Simulation summary

Formula  Symmetry  Case  Theory  Remark  Result  lab value
Bi2Ca  Cmcm, #63  (001) surface plane, t_film = 9.0 Å  DFT-PBEsol  -  surface energy 0.59 J/m2  -
In3PSb2  Imm2  -  PET-OMat-S (machine-learned potential)  without LO-TO splitting  maximum zone-center phonon frequency (no LO-TO splitting) 284 cm⁻¹  -
Nb2CS2  -  P_S in a sheet, 7.14% P substitution  DFT (LDA)  doubtful  electron work function 5.77 eV  -
MgCdZnO3  P3m1  -  HSE06@PBE  -  calculated energy band gap 2.53 eV  -
L10 PtNi  -  (110) surface plane, t_film = 15.4 Å  DFT-PBEsol  -  net magnetic moment μ 0.56 μB per atom  -
Sr3As4  Fdd2, #43  (010) surface plane, t_film = 13.3 Å  rev-vdW-DF2  -  electron affinity χ 2.86 eV  -
TaW3Se8  P-6m2  P substituting for Se (site 2 of 4), 12.5% P  PBE+D3(BJ)  doubtful  N(E) within ~0.4 eV of EF 0.381 states/eV per atom  -
Sn2CSi5  Cmm2, #35  neutral V_Si (site 2 of 3), 32-atom simulation cell, with respect to the elemental phases  PET-OMAD-S (machine-learned potential)  -  energy of formation 0.91 eV  -
Ti3CN2  P-3m1, #164  (10-10) surface plane, t_film = 5.2 Å  DFT-PBEsol  -  surface energy 3.40 J/m2  -
TaSnSe4  P-3m1  Nb substituting for Ta, 25% Nb  DFT-r2SCAN  doubtful  N(E) within ~0.4 eV of EF 0.502 states/eV per atom  -
GaSbTe3  R3m, #160  atomically thin sheet, layer count 1  PBE+D3(BJ)  -  formation energy per atom -0.05 eV per atom  -
tetradymite-type Sb2SeTe2  R-3m  sheet, 2 layers  DFT (LDA)  -  electron affinity χ 4.69 eV  -
WGeSi  Ibam, #72  (100) surface plane, t_film = 12.0 Å  DFT-PBEsol  -  surface energy 2.27 J/m2  -
ZnMgO2  R-3m, #166  Cl_O, on 1 of 14 sublattice sites  LAK  doubtful: it includes the strain energy of another functional's geometry  energy of substitution 5.68 eV  -
Sn2PbAu2Mg  R3m, #160  -  PET-MAD-S 1.6 (machine-learned potential)  -  isotropic shear modulus μ (Hill approximation) 22.03 GPa; isotropic Young's modulus in the Voigt–Reuss–Hill (VRH) scheme 59.28 GPa; elastic stiffness c11 95.22 GPa; elastic stiffness c12 47.02 GPa; elastic stiffness c13 50.64 GPa; elastic stiffness c33 87.13 GPa  -
Ge4SnSiN8  P1, #1  -  DFT-PBE  -  density ρ 5.470 g/cc; mean nearest-neighbour distance 1.830 angstrom; length of lattice vector a 5.997 angstrom; lattice constant b 6.000 angstrom; c lattice constant 6.002 angstrom; avg. distance from Si to its 4 NNs 1.768 angstrom  -
CaCl2  Fm-3m, #225  neutral V_Cl, cell size N_atoms = 24  DFT-PBEsol  -  calculated maximum bandgap in the neighbourhood of the Fermi energy 3.897 eV; calculated energy gap between occupied and unoccupied states 0.469 eV  undoped CaCl2 (Pnnm): band gap = 10.5 eV (single crystal, XPS and quantum yield)
Nb3S4  P63/m, #176  -  DFT-PBEsol  -  average volume per atom 18.8 Å3/atom  -
C  -  Si substituting for C in a sheet, 1 in 32  RPBE  doubtful  ionization potential 4.16 eV  -
TiScB4  Immm, #71  -  PET-OMat-S (machine-learned potential)  -  isotropic shear modulus μ (Hill approximation) 227.0 GPa; isotropic Young's modulus in the Voigt–Reuss–Hill (VRH) scheme 499.5 GPa; highest Gamma-point phonon wavenumber of the calculated cell 832.8 cm⁻¹; isotropic Poisson ratio (VRH) 0.100; speed of sound (longitudinal, polycrystalline) 11.21 km/s; transverse sound velocity vt of the polycrystalline aggregate 7.475 km/s  -
Sr2H3I  P-3m1, #164  Se_I, on 1 of 4 sublattice sites  MACE-MPA-0 (machine-learned potential)  -  energy of substitution -0.08 eV  -
HfSi3O8  C2, #5  neutral V_Si (site 2 of 2), 24-atom simulation cell, with respect to the elemental phases  DFT-PBE  doubtful: it includes the strain energy of another functional's geometry  energy of formation 12.78 eV  -
Al10MoW  P312, #149  neutral V_Al (site 3 of 5), 36-atom simulation cell, with respect to the elemental phases  DFT-PBE  -  energy of formation 1.94 eV  -
Al2AsSb  P3m1, #156  -  rev-vdW-DF2  -  electron band mass 0.11 m_e  -
LaSe  -  (001) thin film, approximately 9 Å thick, with Lu on the outermost La sites  DFT-PBE  -  mean nearest-neighbour distance 2.869 angstrom; thickness between the outermost atoms 6.272 angstrom; distance from a substituted site to the nearest host atom in the film 2.662 angstrom  -
AlScN2  P4/mmm, #123  (110) surface plane, t_film = 8.7 Å  DFT-PBEsol  -  electron affinity χ 2.42 eV  -
Sb4SeTe5  -  neutral V_Sb (next to 1 Se and 5 Te) in a sheet, cell size N_atoms = 20  PBEsol+D3(BJ)  doubtful  electron work function 5.11 eV  -
Pb2Au2Cu2Zr3  Amm2, #38  -  DFT-PBEsol  -  N(E) within ~0.4 eV of EF 0.489 states/eV per atom  -
zinc-blende GaP  F-43m, #216  (110) surface plane, t_film = 7.7 Å  PBE+D4  -  electron affinity χ 4.12 eV  electron affinity = 3.74 eV ((110) face, photoemission ionisation energy less the band gap)
HfSSe  -  atomically thin sheet  DFT-HSE06  doubtful  electron affinity χ 4.75 eV  -
GeSiO4  C2221, #20  P_O (site 1 of 2), on 1 of 16 sublattice sites  WC  -  total magnetic moment per cell 1 μ_B; maximum site-projected spin moment 0.775 μ_B  -
HfLi2N2  P-3m1, #164  (10-11) surface plane, t_film = 7.5 Å  PW91  -  electron affinity χ 2.08 eV  -